hybrid DFT (HSE06) run on anti-NiAs-type chromium(I) hydride finished: ΔHf = 0.01 eV/atom; vs observed: formation enthalpy -6 kJ/mol, or -0.031 eV/atom (298 to 423 K)
PBE+D3 run on Ba1 In2 La2 Se7 (Pbam) finished: ΔHf = -1.48 eV/atom
r2SCAN+D4 run on L12 PtCu3 finished: ΔHf = -0.15 eV/atom; vs observed: formation enthalpy -43.2 kJ/mol, or -0.112 eV per atom
DFT (r2SCAN) run on Ruddlesden–Popper Sr3Ti2O7 finished: ΔHf = -3.41 eV/atom
DFT (PBEsol) run on alpha-tungsten(VI) chloride finished: ΔHf = -0.93 eV/atom; vs observed: formation enthalpy -602.5 kJ/mol (298 K)
DFT (PBEsol) run on bixbyite-type dithulium trisulfide finished: ΔHf = -2.11 eV/atom
DFT (PBEsol) run on monoclinic thallium gallium selenide (C2/c) finished: ΔHf = -0.53 eV/atom
r2SCAN+D4 run on thio-LISICON Li4GeS4 finished: ΔHf = -1.22 eV/atom